We ran PET-OMAD-S (machine-learned potential) on Cu3Au-type Ag<sub>3</sub>Au (remark: without LO-TO splitting) and found that its ω<sub>max</sub>(Γ) is 169 cm⁻¹.
When In3Al4P3As4 (R3m) (at 3 GPa) is calculated with DFT (PBEsol), the volumetric change is -3.880 %.
We ran WC on rock salt sodium hydride (remark: without LO-TO splitting) and found that its ω<sub>max</sub>(Γ) is 521 cm⁻¹. In experiments on it, the highest zone-centre phonon is 500.3 cm⁻¹ (powder, zone-centre TO phonon).
When an ultrathin sheet of zirconium disulfide (ZrS<sub>2</sub>) (-1.5% biaxial strain in its plane) is calculated with GFN1-xTB (tight binding) (remark: without LO-TO splitting), the ω<sub>max</sub>(Γ) is 296 cm⁻¹.
When GaBNSb (R3m) is calculated with rev-vdW-DF2, the E<sub>form</sub> is 0.04 eV/atom.
When BaSrTi2O6 (P4/mmm) (-1.2% uniaxial strain along [100]) is calculated with DFT (PBEsol) (remark: doubtful), the hole effective mass m<sub>h</sub>* harmonically averaged over directions is 1.160 m_e.
When zinc metastannate (ZnSnO<sub>3</sub>) (Pnma, No. 62) is calculated with PBE+D3, the effective mass of electrons is 0.15 m_e.
When In<sub>3</sub>NSb<sub>2</sub> (Immm, No. 71) is calculated with r2SCAN+rVV10 (remark: doubtful: it includes the strain energy of another functional's geometry), the E<sub>form</sub> is 0.12 eV/atom.